When Al5As3GaSb3 in Pm (+1.5% uniaxial deformation along [001], cell otherwise fixed) is calculated with PET-MAD-S 1.6+D3(BJ) (machine-learned potential), the strain energy is 2.147 meV atom⁻¹ and the uniaxial stress σ (positive in tension) is 1.757 GPa.

When MgPbSSe in Pmm2 is calculated with PBE, the crystal density is 5.359 g cm⁻³, the average distance from each atom to its closest neighbor is 2.671 Å, the lattice parameter a is 4.229 Å, the b is 5.652 Å, the unit-cell edge length c is 4.440 Å and the mean distance between the magnesium site and the 6 closest atoms is 3.050 Å.

We ran AM05 on ZrSiO4 in F-43m (remark: without LO-TO splitting) and found that its highest-frequency Γ mode without LO–TO splitting is 1047 1/cm. In the lab, ZrSiO4 (zircon, tetragonal, I41/amd) shows a highest zone-centre phonon of 1008 cm⁻¹ (Raman spectroscopy).

When Mg5HgS3Te3 in P3m1 is calculated with PBEsol (remark: doubtful: the gap is so narrow that the bands may be inverted), the hole conductivity effective mass (directional harmonic mean) is 0.425 mₑ.